Calculated properties

According to PBE+D3(BJ), InB₃N₂P₂ in Imm2 has a cell volume per atom of 14.3 Å³/atom.
According to Tersoff (force field), Ge in Ia-3 (at 2.5 GPa) has a cell volume per atom of 20.3 Å³/atom. When Ge (Fd-3m) at ambient pressure is measured, the volume is 22.64 Å³/atom (298 K, diffraction).